Crystal; Space group; Case; Method; Remark; Electron affinity [eV]; measured
HgPb₂O₂Cl₂; C2/m, monoclinic; free-standing 2D crystal, 2 layers; HSE03; -; 3.1; -
(010) wolframite-type gallium niobate surface; -; 16.7 Å film; r2SCAN meta-GGA; -; 4.4; -
(100) zirconium diselenide surface; Pca2₁, orthorhombic; 13.3 Å film; HSE06@PBE; -; 2.8; ZrSe2 (P-3m1): electron affinity 5.02 eV ((001) face, photoemission threshold minus known band gap)
indium diiodide; -; (001) surface slab, about 11 Å thick, with Cl for the outermost I; DFT-LDA; -; 4.3; -
BaHAt; P4/nmm; (100) surface, 7.1 Å film; mBEEF; -; 1.6; -
SrAs2O6; P63/mcm; (10-11) surface, 7.9 Å film; HSE06 hybrid DFT; -; 3.2; -
MoTiS₄; Cm, monoclinic; free-standing 2D crystal, 2 layers; rev-vdW-DF2; -; 6.3; -
Tl3ClBr2; Immm; (001) surface, 13.7 Å film; DFT (PBEsol); -; 3.0; -
(010) IrCeSb surface; Pnma, orthorhombic; 6.8 Å film; MS-B86bl; -; 3.3; -
(010) lithium peroxide surface; Pnma, orthorhombic; 9.8 Å film; r2SCAN meta-GGA; -; 2.8; -
LaSe2; P21/c; (001) surface, 16.8 Å film; HLE17; -; 4.9; -
ordered Zr₀.₇₅Ti₀.₂₅S₂; -; neutral Zr vacancy (VZr) in a sheet, 36-atom cell; r²SCAN+D3(BJ)-ATM; -; 5.4; -
LiAuS2; C2/m; (100) surface, 13.4 Å film; AM05; -; 5.5; -
(101̄0) Al₃PAs₂ surface; P6₃mc, hexagonal; 10.3 Å film; vdW-DF-cx; -; 4.0; -
SnMgSi₂O₆; R3, rhombohedral; free-standing 2D crystal, 3 layers; r²SCAN+D3(BJ); doubtful; 0.7; -
(100) magnesium titanate surface; P1̄, triclinic; 20.1 Å film; HISS; -; 1.2; -